{"compound": "monoclinic ordered Cs2Sb1.5P1.5", "space_group": "Cm", "method": "PET-OMat-S (machine-learned potential)", "polycrystalline shear modulus in the Voigt-Reuss-Hill approximation [GPa]": 4.44, "VRH Young's modulus [GPa]": 11.35, "isotropic Poisson ratio (VRH)": 0.279, "longitudinal wave speed cL in a polycrystal [km/s]": 1.999, "polycrystalline transverse sound velocity [km/s]": 1.106, "Debye temperature (elastic) [K]": 102.9}
{"compound": "orthorhombic ordered Hf0.5Ti0.5O2 (110)", "space_group": "Pmc2_1", "system": "3.6 Å film", "method": "PBE", "electron affinity (EA) [eV]": 3.6}
{"compound": "delta′-dititanium nitride (110)", "system": "4.4 Å film", "method": "vdW-DF-cx", "remark": "doubtful: it includes the strain energy of another functional's geometry", "surface formation energy [J m-2]": 3.1}
{"compound": "VPdNi", "space_group": "Imm2", "method": "PBEsol", "electronic density of states near the Fermi level (within about 0.2 eV) [states/eV per atom]": 0.914, "avg. Fermi velocity vF [10⁵ m/s]": 3.277}
{"compound": "monoclinic PtNi3", "space_group": "C2/m", "method": "PBE", "volume per atom [Å³ per atom]": 12}
{"compound": "orthorhombic Pb6ZnSnSe3Te5", "space_group": "Amm2", "method": "AM05", "volume per atom [Å³ per atom]": 31}
{"compound": "monoclinic AlNbO4", "space_group": "C2/m", "system": "(100) surface, 5.8 Å film", "method": "revPBE", "theoretical VBM–CBM gap [eV]": 3.5}
{"compound": "IrCu5Al6", "space_group": "Pmmm", "system": "Li substituting for Cu (next to 8 Al, 5 Cu and 1 Ir), 1 in 10", "method": "PBEsol", "ΔE_sub [eV]": 0.0}
{"compound": "m-hafnium(IV) oxide (010)", "system": "10.4 Å film", "method": "PBE", "ionisation energy [eV]": 3.7}
{"compound": "ZrPtGe2", "space_group": "Pmn21", "system": "(100) surface, 8.1 Å film", "method": "r2SCAN", "surface formation energy [J m-2]": 1.3}
{"compound": "trigonal Ca2Mg2CdCuS6", "space_group": "P31m", "method": "PET-OMat-S (machine-learned potential)", "formation energy from the elements [eV per atom]": -1.1}
{"compound": "orthorhombic Cu6SbAsSe8", "space_group": "Amm2", "method": "MACE-MPA-0 (machine-learned potential)", "formation energy from the elements [eV per atom]": -0.2}
{"compound": "tetragonal ordered Si0.75Ge0.25", "space_group": "P-4m2", "method": "PET-OMat-S (machine-learned potential)", "B0 [GPa]": 80}
{"compound": "zinc blende indium monoantimonide (110)", "system": "13.8 Å film", "method": "PBEsol", "ionisation energy [eV]": 4.5, "measured": "ionisation energy = 4.77 eV (single crystal, (110) face, photoelectric threshold)"}
{"compound": "monoclinic In2Al3As4Sb", "space_group": "Cm", "method": "HSE06", "theoretical maximum gap around the Fermi energy [eV]": 0.905, "theoretical HOMO-LUMO energy gap ΔEHL [eV]": 0.905}
{"compound": "trigonal Ti3CN2 (10-10)", "space_group": "P-3m1", "system": "10.5 Å film", "method": "optB88-vdW", "electronic density of states near the Fermi level (within about 0.2 eV) [states/eV per atom]": 0.401}
{"compound": "Re2S3Se", "space_group": "P3m1", "method": "HSE06", "theoretical VBM–CBM gap [eV]": 0.0}
{"compound": "In3Al2As5", "space_group": "Cm", "system": "P substituting for As (site 2 of 5), 1 in 15", "method": "PET-OMat-S+D3(BJ) (machine-learned potential)", "ΔE_sub [eV]": -0.1}
{"compound": "monoclinic HfSnS4", "space_group": "P2/m", "method": "LDA", "remark": "doubtful: it includes the strain energy of another functional's geometry", "formation energy from the elements [eV per atom]": -1.0}
{"compound": "Al5GaN6", "space_group": "P31m", "system": "Cd substituting for Al (site 2 of 2), 6.67% Cd", "method": "HSE06", "theoretical maximum gap around the Fermi energy [eV]": 3.769, "theoretical HOMO-LUMO energy gap ΔEHL [eV]": 0.000, "max. atomic spin moment ms [μ_B]": 0.178}
{"compound": "trigonal MgAl2 (11-20)", "space_group": "P-3m1", "system": "7.4 Å film", "method": "vdW-DF-C09", "remark": "doubtful: it includes the strain energy of another functional's geometry", "surface formation energy [J m-2]": 1.1}
{"compound": "Sn2SSeTe2", "space_group": "P3m1", "system": "Bi substituting for Te (site 2 of 2), 12.5% Bi", "method": "r2SCAN+D3(BJ)", "electronic density of states near the Fermi level (within about 0.4 eV) [states/eV per atom]": 0.377}
{"compound": "orthorhombic Ru3Al", "space_group": "Immm", "method": "PBEsol", "lattice constant a [Å]": 2.888, "lattice constant b [Å]": 4.323, "c-axis length [Å]": 8.559, "ρ_calc [g cm⁻³]": 10.26, "average nearest-neighbor distance ⟨dNN⟩ [Å]": 2.508, "minimum atomic pair distance r_min [Å]": 2.477}
{"compound": "tetragonal Mg2AgAu", "space_group": "P4/mmm", "method": "PBE+D4", "volume per atom [Å³ per atom]": 18}
{"compound": "KAg3Se2", "space_group": "C2/m", "method": "PBE", "lattice constant a [Å]": 16.70, "lattice constant b [Å]": 4.422, "c-axis length [Å]": 8.949, "ρ_calc [g cm⁻³]": 5.788, "average nearest-neighbor distance ⟨dNN⟩ [Å]": 2.770, "conventional unit cell angle β [deg]": 115.3, "measured": "a = 16.61, b = 4.384, c = 8.759 Å (crystal structure determination, on the paper's own axes)"}
{"compound": "tetragonal SrPd2As2", "space_group": "I4/mmm", "system": "tin-on-arsenic substitution (Sn_As), 1 in 10", "method": "r2SCAN", "electronic density of states near the Fermi level (within about 0.4 eV) [states/eV per atom]": 0.423}
{"compound": "tetragonal BaCuRuAs2", "space_group": "I-4m2", "system": "neutral ruthenium-on-copper antisite defect (Ru_Cu), 25-atom cell, from the pure elements", "method": "PET-OMat-S (machine-learned potential)", "formation energy [eV]": -1.0}
{"compound": "orthorhombic ordered MoS0.5Se1.5", "space_group": "Pmn2_1", "system": "chlorine-on-selenium substitution (Cl_Se) (site 1 of 3), 1 in 12", "method": "PBE+D3(BJ)", "ΔE_sub [eV]": 0.7}
{"compound": "orthorhombic MgCuAl2 (001)", "space_group": "Cmcm", "system": "7.0 Å film", "method": "r2SCAN", "electronic density of states near the Fermi level (within about 0.2 eV) [states/eV per atom]": 0.385}
{"compound": "trigonal Fe2Mn (0001)", "space_group": "P-3m1", "system": "11.9 Å film", "method": "PBEsol", "remark": "not the ground state; doubtful", "average nearest-neighbor distance ⟨dNN⟩ [Å]": 2.371, "distance between the top and bottom atomic planes of the slab [Å]": 9.796, "minimum atomic pair distance r_min [Å]": 2.350}
{"compound": "monoclinic NbVAs4", "space_group": "Cm", "method": "PBE", "lowest zone-center optical phonon frequency (negative if imaginary) [cm^-1]": 123.5}
{"compound": "trigonal GeSi5C5Sn", "space_group": "P3m1", "system": "bismuth-on-silicon substitution (Bi_Si) (site 1 of 5), 1 in 20", "method": "PBE", "electronic density of states near the Fermi level (within about 0.4 eV) [states/eV per atom]": 0.148}